DFT results

We ran HSE06 on CdRbSbTe3 (Cmc21) and found that its theoretical least direct gap is 1.15 eV.

We ran HSE06 on SnCdBaAs2 (Cmc21) and found that its theoretical least direct gap is 1.26 eV.

We ran HSE06 on BaLi4Sb2 (R-3m) and found that its theoretical least direct gap is 1.69 eV.

When Sn2RbCsO3 (R-3m) is calculated with HSE06, the theoretical least direct gap is 1.83 eV, the density is 4.69 g/cm³ and the energy above competing phases is 8 meV/atom.

In experiments on BiOCl (P4/nmm), the smallest direct gap is 3.5 eV (298 K, optical absorption). When BiOCl (Pnma) is calculated with HSE06, the theoretical least direct gap is 4.32 eV.

Measurements on SnSr2O4 (Cmce) find an optical gap of 4.6 eV (roughly, at an unstated temperature, by optical absorption). When K2NiF4-type SnSr2O4 (I4/mmm) is calculated with HSE06, the theoretical least direct gap is 4.89 eV and the theoretical band gap with spin-orbit coupling is 4.51 eV.

When ordered Ge0.5Si0.5P (P3m1) is calculated with HSE06, the theoretical least direct gap is 2.34 eV.

We ran HSE06 on chalcopyrite-type LiPN2 and found that its theoretical least direct gap is 6.05 eV and its density is 2.96 g/cm³.

We ran HSE06 on Hf2Sm2O7 pyrochlore (remark: 4f levels left out) and found that its theoretical least direct gap is 5.22 eV.

We ran r²SCAN+rVV10 on Cs2SrCdBr6 (P-3m1) and found that its theoretical least direct gap is 3.77 eV.

Experimentally, GaSeBr (phase not stated) has a density of 3.96 g/cm³. We ran HSE06+D3 on GaSeBr (Pmn21) and found that its theoretical least direct gap is 3.32 eV, its density is 4.74 g/cm³ and its energy above competing phases is -32 meV/atom.

When ordered Hf0.5Ti0.5O2 (P2/c) is calculated with HSE06, the theoretical least direct gap is 5.05 eV.

When TlPdRbAs2 (Cmcm) is calculated with HSE06, the theoretical least direct gap is 0.93 eV.

When chalcopyrite Ga0.5Al0.5As is calculated with HSE06, the theoretical least direct gap is 2.02 eV.

We ran r²SCANh on VReO6 (P1) and found that its theoretical least direct gap is 2.33 eV and its density is 5.31 g/cm³.

We ran HSE06 on CuCsTeO3 (P21/m) and found that its theoretical least direct gap is 3.67 eV.